Simulation summary

Within TASK, CoAlO<sub>3</sub> (No. 155) is found to have a computed offset of the lowest direct gap above the band gap from the TASK meta-GGA of 0.11 eV.

Ba<sub>2</sub>BiMgO<sub>6</sub> (No. 225) was studied in r²SCAN+rVV10, where its volume per atom equals 14 Å3/atom.

The (205) face of TiTa<sub>6</sub>CrP<sub>8</sub> (No. 35) (nonmagnetic calculation) was studied in PBEsol, where its surface energy per unit area equals 2.5 J/m2.

Au (No. 148) was studied in r²SCAN+rVV10, where its bulk elastic modulus equals 144 GPa. As measured, Au (fcc, Fm-3m) has a bulk modulus of 173 GPa (293 K, adiabatic, from elastic moduli).

Within r2SCAN, Ti<sub>3</sub>C<sub>2</sub>As (No. 194) (rich: C) is found to have a surface energy γ of the lowest-energy face in its most stable termination at the carbon-rich limit of 0.88 J/m2 and a work function of the most stable termination of the lowest-energy surface in the C-rich limit of 5.60 eV.

ZrTe<sub>4</sub> (No. 124) was studied in r²SCAN+rVV10, where its lowest energy change on exchanging the positions of two dissimilar atoms equals 3.76 eV.

Within HSE06, RbGaPo<sub>2</sub> (No. 140) is found to have a computed band gap of 1.2 eV.

Within r2SCAN, GaNbO<sub>2</sub> (No. 187) is found to have a shear modulus G of 103 GPa and a modulus of elasticity in tension of 250 GPa.

The (001) face of TaRh<sub>4</sub>In<sub>3</sub> (No. 59) was studied in RPBE, where its adsorption energy of atomic hydrogen at the GGA-RPBE level equals -0.12 eV, its adsorption energy of atomic sulfur at the GGA-RPBE level equals -0.66 eV and its RPBE adsorption energy difference E<sub>ads</sub>(H) − E<sub>ads</sub>(S) equals 0.54 eV.

The (10-12) face of MgIr<sub>2</sub> (No. 194) was studied in r2SCAN, where its surface energy per unit area equals 1.9 J/m2.

Na2Si4O9 (P-421m) was studied in HSE06, where its computed minimum vertical gap between the valence and conduction bands equals 6.31 eV.

Within HSE06, monoclinic BaBiO3 (C2/m) is found to have a formation energy of -1.8 eV atom⁻¹.

Cu<sub>2</sub>MgAl<sub>3</sub>PS<sub>5</sub> (No. 115) was studied in HSE06, where its computed band gap equals 2.8 eV.

Within r²SCAN+rVV10, with faces that a learned potential relaxed and DFT didn't, Cr<sub>2</sub>ZrTe<sub>4</sub> (No. 11) is found to have an energy of formation of a 5 nm nanocrystal based on surface slabs optimised with an ML potential instead of DFT of -0.532 eV atom⁻¹.

Cu<sub>5</sub>Ge (No. 12) was studied in r2SCAN, where its net magnetic moment μ equals 0.0 μB per atom.

Within HSE06, SrHfSiO<sub>5</sub> (No. 15) is found to have a computed minimum vertical gap between the valence and conduction bands of 6.56 eV.

MgCr<sub>9</sub>Te<sub>10</sub> (No. 164) was studied in r2SCAN, where its ρ<sub>calc</sub> equals 6.12 g/cm³, its ΔE vs. competing phases equals 43 meV/atom, its E<sub>coh</sub> per atom equals 3.22 eV atom⁻¹ and its density of states at the Fermi level equals 0.37 per eV per atom.

Within r²SCAN+rVV10, K2Pt (I4/mcm) is found to have a formation energy of 0.0 eV atom⁻¹.

FePt (No. 51) was studied in r2SCAN, where its volume per atom equals 14 Å3/atom. Experiment gives FePt (P4/mmm) a volume of 13.80 Å³/atom (diffraction).

RbYO<sub>2</sub> (No. 166) was studied in r2SCAN, where its ρ<sub>calc</sub> equals 5.02 g/cm³ and its E<sub>coh</sub> per atom equals 5.59 eV atom⁻¹.

Within r2SCAN, Heusler Co<sub>2</sub>VSi is found to have a maximum magnetic moment on an individual atom of 1.20 μ_B, a magnetisation μ<sub>0M</sub> of 0.78 T, a magnitude of the spin polarisation P at the Fermi energy of 100 % and an energy change from FM to the most stable non-FM ordering of 99 meV per magnetic atom.

Within DD-RSH-CAM with spin-orbit coupling, Mg2Hg8SeS9 (C2) is found to have a computed band gap of 1.9 eV.

YCu3P2 (P-3m1) was studied in r2SCAN, where its volume per atom equals 15 Å3/atom.

Within r²SCANh, W24AsN47 (P1) is found to have a computed band-gap energy (incl. SOC) of 0.91 eV, a ρ<sub>calc</sub> of 5.82 g/cm³ and a ΔE vs. competing phases of 221 meV/atom.

Within r²SCAN+rVV10, PtSiS (No. 29) is found to have a ρ<sub>calc</sub> of 8.72 g/cm³, a ΔE vs. competing phases of -85 meV/atom and an E<sub>coh</sub> per atom of 5.51 eV atom⁻¹.

Within r2SCAN, the (131) face of CaPd<sub>4</sub>Al (No. 65) is found to have an E<sub>vac</sub> − E<sub>F</sub> of 4.2 eV.

Within r2SCAN, ScTiC<sub>2</sub> (No. 166) is found to have a computed band gap of 0.0 eV.

MgTe<sub>2</sub> (No. 61) was studied in r²SCAN+rVV10, where its shallow-donor binding energy in the hydrogenic effective-mass approximation equals 46.0 meV, its effective Bohr radius of a hydrogenic donor equals 12.5 Å and its static permittivity ε<sub>s</sub> in the screened Coulomb potential of a point charge equals 12.4.

CaPd<sub>2</sub>Ga<sub>2</sub> (No. 129) was studied in r2SCAN, where its volume per atom equals 19 Å3/atom.

K<sub>2</sub>S<sub>2</sub>O<sub>7</sub> (No. 15) was studied in r2SCAN, where its shear modulus G equals 13 GPa and its modulus of elasticity in tension equals 33 GPa.

Within r2SCAN, Co<sub>2</sub>HfGe (No. 63) is found to have a maximum magnetic moment on an individual atom of 1.35 μ_B, a magnetisation μ<sub>0M</sub> of 0.00 T and an energy change from FM to the most stable non-FM ordering of -155 meV per magnetic atom.

Zr<sub>5</sub>Sn<sub>6</sub>Se<sub>16</sub> (No. 8) was studied in rev-vdW-DF2, where its volume per atom equals 27 Å3/atom.